First-principles data

GaAl2P3 [Imm2, #44] by PET-OMAD-S+D3(BJ) (machine-learned potential) → κl,avg (300 K) 37.30 W/m-K, average lattice thermal conductivity of the isotopically pure crystal at room temperature 38.04 W/m-K
dolomite CaMgC2O6 [R-3, #148], (0001) in-plane biaxial strain of -1% by PET-OMat-S (machine-learned potential) → κl,avg (300 K) 6.548 W/m-K, lattice thermal conductivity perpendicular to the c axis at room temperature 6.939 W/m-K, c-axis component of the lattice thermal conductivity tensor at room temperature 5.766 W/m-K, average lattice thermal conductivity of the isotopically pure crystal at room temperature 6.590 W/m-K [measured: unstrained CaMgC2O6 (dolomite, R-3): thermal conductivity = 5.5 W/(m K) (polycrystal, 298 K), thermal conductivity = 4.7 W/(m K) (single crystal, in the basal plane, 298 K), thermal conductivity = 4.3 W/(m K) (single crystal, along c, 298 K)]
MgAl2O4 spinel [Fd-3m, #227], (001) in-plane biaxial strain of -3% by PET-OMAD-S+D3(BJ) (machine-learned potential) → κl,avg (300 K) 34.59 W/m-K, lattice thermal conductivity perpendicular to the c axis at room temperature 35.20 W/m-K, c-axis component of the lattice thermal conductivity tensor at room temperature 33.38 W/m-K, average lattice thermal conductivity of the isotopically pure crystal at room temperature 35.05 W/m-K [measured: unstrained MgAl2O4 (spinel, Fd-3m): thermal conductivity = 15.1 W/(m K) (ceramic), thermal conductivity = 14.6 W/(m K) (298 K)]
BAl2As3 [P3m1, #156] by PET-OMat-S+D3(BJ) (machine-learned potential) → κl,avg (300 K) 32.00 W/m-K, lattice thermal conductivity perpendicular to the c axis at room temperature 34.40 W/m-K, c-axis component of the lattice thermal conductivity tensor at room temperature 27.20 W/m-K, average lattice thermal conductivity of the isotopically pure crystal at room temperature 32.16 W/m-K
zinc-blende ZnS [F-43m, #216] by DFT (PBEsol) (remark: doubtful) → κl,avg (300 K) 40.63 W/m-K, average lattice thermal conductivity of the isotopically pure crystal at room temperature 47.37 W/m-K [measured: thermal conductivity = 27 W/(m K) (300 K)]
delafossite CuAlO2 [R-3m, #166] by PET-OMat-S (machine-learned potential) → κl,avg (300 K) 47.79 W/m-K, lattice thermal conductivity perpendicular to the c axis at room temperature 41.15 W/m-K, c-axis component of the lattice thermal conductivity tensor at room temperature 61.09 W/m-K, average lattice thermal conductivity of the isotopically pure crystal at room temperature 48.41 W/m-K [measured: thermal conductivity = 3.5 W/(m K) (delafossite, 298 K, bulk material)]
T2-MgAl2C2 [P-3m1, #164] by PET-OMat-S (machine-learned potential) → κl,avg (300 K) 17.81 W/m-K, lattice thermal conductivity perpendicular to the c axis at room temperature 19.48 W/m-K, c-axis component of the lattice thermal conductivity tensor at room temperature 14.48 W/m-K, average lattice thermal conductivity of the isotopically pure crystal at room temperature 18.34 W/m-K
BeZnS2 [P3m1, #156], +3% axial strain in the [0001] direction by PET-OMAD-S (machine-learned potential) → κl,avg (300 K) 28.68 W/m-K, lattice thermal conductivity perpendicular to the c axis at room temperature 31.14 W/m-K, c-axis component of the lattice thermal conductivity tensor at room temperature 23.76 W/m-K, average lattice thermal conductivity of the isotopically pure crystal at room temperature 30.86 W/m-K
zinc-blende GaN [F-43m] by PET-MAD-S 1.6 (machine-learned potential) → κl,avg (300 K) 222.0 W/m-K, average lattice thermal conductivity of the isotopically pure crystal at room temperature 318.0 W/m-K [measured: GaN (hexagonal, P63mc): thermal conductivity = 210 W/(m K)]
6H-SiC [P63mc, #186], P63mc starting geometry (form 2) by PET-OMat-S (machine-learned potential) (remark: doubtful: the k-mesh, or the interpolation on it, may be too coarse) → κl,avg (300 K) 325.1 W/m-K, c-axis component of the lattice thermal conductivity tensor at room temperature 255.4 W/m-K, average lattice thermal conductivity of the isotopically pure crystal at room temperature 365.2 W/m-K [measured: thermal conductivity = 4.9 W/(cm K) (6H, 298 K), thermal conductivity = 273 W/(m K) (6H, single crystal, along c, 300 K, semi-insulating)]
InGaN2 [R3m] by PET-OMat-S (machine-learned potential) → κl,avg (300 K) 64.76 W/m-K, lattice thermal conductivity perpendicular to the c axis at room temperature 66.89 W/m-K, c-axis component of the lattice thermal conductivity tensor at room temperature 60.50 W/m-K, average lattice thermal conductivity of the isotopically pure crystal at room temperature 67.75 W/m-K
β-Si3N4 [P63/m, #176], relaxed from P63 by PET-OMat-S (machine-learned potential) → κl,avg (300 K) 151.5 W/m-K, lattice thermal conductivity perpendicular to the c axis at room temperature 103.2 W/m-K, c-axis component of the lattice thermal conductivity tensor at room temperature 248.2 W/m-K, average lattice thermal conductivity of the isotopically pure crystal at room temperature 158.3 W/m-K [measured: thermal conductivity = 0.3 W/(cm K), or 30 W/(m K) (β, ceramic, 298 K, hot-pressed), thermal conductivity = 69 W/(m K) (in the basal plane, 300 K), thermal conductivity = 180 W/(m K) (along c, 300 K)]
anduoite (RuAs2) by PET-OMat-S (machine-learned potential) → κl,avg (300 K) 27.22 W/m-K, average lattice thermal conductivity of the isotopically pure crystal at room temperature 28.92 W/m-K [measured: thermal conductivity = 16 W/(m K) (polycrystal, 295 K, laser flash)]
AlBN2 [P-4m2, #115] by PET-OMat-S+D3(BJ) (machine-learned potential) → κl,avg (300 K) 104.9 W/m-K, lattice thermal conductivity perpendicular to the c axis at room temperature 113.6 W/m-K, c-axis component of the lattice thermal conductivity tensor at room temperature 87.70 W/m-K, average lattice thermal conductivity of the isotopically pure crystal at room temperature 107.5 W/m-K
α-quartz SiO2 [P3121], at 4 GPa by PET-OMAD-S (machine-learned potential) → κl,avg (300 K) 10.10 W/m-K, lattice thermal conductivity perpendicular to the c axis at room temperature 6.806 W/m-K, c-axis component of the lattice thermal conductivity tensor at room temperature 16.69 W/m-K, average lattice thermal conductivity of the isotopically pure crystal at room temperature 10.13 W/m-K [measured: SiO2 (quartz, P3121) at ambient pressure: thermal conductivity = 7.6 W/(m K) (293 K), thermal conductivity = 6.82 W/(m K) (single crystal, in the basal plane, 273 K), thermal conductivity = 11.1 W/(m K) (single crystal, along c, 311 K, natural mineral)]
cubic BP, -1% axial strain in the [110] direction by PET-MAD-S 1.6 (machine-learned potential) → κl,avg (300 K) 482.2 W/m-K, average lattice thermal conductivity of the isotopically pure crystal at room temperature 532.5 W/m-K [measured: unstrained BP (zincblende, F-43m): thermal conductivity = 4.6 W/(cm K)]
2H-LiNbS2 by PET-MAD-S 1.6 (machine-learned potential) → κl,avg (300 K) 15.65 W/m-K, lattice thermal conductivity perpendicular to the c axis at room temperature 21.80 W/m-K, c-axis component of the lattice thermal conductivity tensor at room temperature 3.354 W/m-K, average lattice thermal conductivity of the isotopically pure crystal at room temperature 15.88 W/m-K
rutile SnO2, (001) in-plane biaxial strain of +1.5% by PET-MAD-S 1.6 (machine-learned potential) → κl,avg (300 K) 40.76 W/m-K, lattice thermal conductivity perpendicular to the c axis at room temperature 32.55 W/m-K, c-axis component of the lattice thermal conductivity tensor at room temperature 57.18 W/m-K, average lattice thermal conductivity of the isotopically pure crystal at room temperature 43.22 W/m-K [measured: unstrained SnO2 (P42/mnm): thermal conductivity = 0.302 W/(cm K) (ceramic, 310.5 K, 98 wt% SnO2, bulk density 6.56 g/cm3), thermal conductivity = 98 W/(m K) (along c, 300 K); unstrained SnO2 (rutile, P42/mnm): thermal conductivity = 55 W/(m K) (in the basal plane)]
wurtzite CdSe [P63mc], at 1 GPa by PET-MAD-S 1.6+D3(BJ) (machine-learned potential) → κl,avg (300 K) 5.702 W/m-K, lattice thermal conductivity perpendicular to the c axis at room temperature 5.448 W/m-K, c-axis component of the lattice thermal conductivity tensor at room temperature 6.209 W/m-K, average lattice thermal conductivity of the isotopically pure crystal at room temperature 5.839 W/m-K [measured: CdSe (hexagonal, point group 6mm, P63mc) at ambient pressure: thermal conductivity = 6.2 W/(m K) (single crystal, in the basal plane, 293 K), thermal conductivity = 6.9 W/(m K) (single crystal, along c, 293 K); CdSe (wurtzite, P63mc) at ambient pressure: thermal conductivity = 6.2 W/(m K) (single crystal)]
MgCd2S3 [I-4m2] by PET-OMAD-S (machine-learned potential) → κl,avg (300 K) 8.769 W/m-K, lattice thermal conductivity perpendicular to the c axis at room temperature 9.394 W/m-K, average lattice thermal conductivity of the isotopically pure crystal at room temperature 9.005 W/m-K
cubic CsK2Sb, external pressure of 6 GPa by PET-OMat-S+D3(BJ) (machine-learned potential) → κl,avg (300 K) 1.662 W/m-K, average lattice thermal conductivity of the isotopically pure crystal at room temperature 1.671 W/m-K
cubic BAs [F-43m, #216], (001) in-plane biaxial strain of +1.5% by PET-OMat-S (machine-learned potential) → κl,avg (300 K) 961.8 W/m-K, lattice thermal conductivity perpendicular to the c axis at room temperature 972.5 W/m-K, c-axis component of the lattice thermal conductivity tensor at room temperature 940.4 W/m-K, average lattice thermal conductivity of the isotopically pure crystal at room temperature 1083 W/m-K [measured: BAs (zincblende, F-43m): thermal conductivity = 1000 W/(m K) (single crystal, grown by chemical vapor transport); unstrained BAs (F-43m): thermal conductivity = 1200 W/(m K) (300 K); unstrained BAs (zincblende, F-43m): thermal conductivity = 1260 W/(m K) (single crystal, 298 K, isotopically pure 10B, highest of many spots, time-domain thermoreflectance)]
rhombohedral Al4C3 [R-3m, #166], external pressure of 2 GPa by PET-OMat-S (machine-learned potential) → κl,avg (300 K) 25.12 W/m-K, lattice thermal conductivity perpendicular to the c axis at room temperature 26.87 W/m-K, c-axis component of the lattice thermal conductivity tensor at room temperature 21.62 W/m-K, average lattice thermal conductivity of the isotopically pure crystal at room temperature 25.17 W/m-K
zinc-blende ZnSe [F-43m, #216], -1.6% axial strain in the [001] direction by PET-OMat-S (machine-learned potential) → κl,avg (300 K) 15.81 W/m-K, lattice thermal conductivity perpendicular to the c axis at room temperature 15.78 W/m-K, c-axis component of the lattice thermal conductivity tensor at room temperature 15.86 W/m-K, average lattice thermal conductivity of the isotopically pure crystal at room temperature 16.63 W/m-K [measured: unstrained ZnSe (F-43m): thermal conductivity = 18 W/(m K) (polycrystal, CVD), thermal conductivity = 0.19 W/(cm K) (298 K); unstrained ZnSe (sphalerite, F-43m): thermal conductivity = 19 W/(m K)]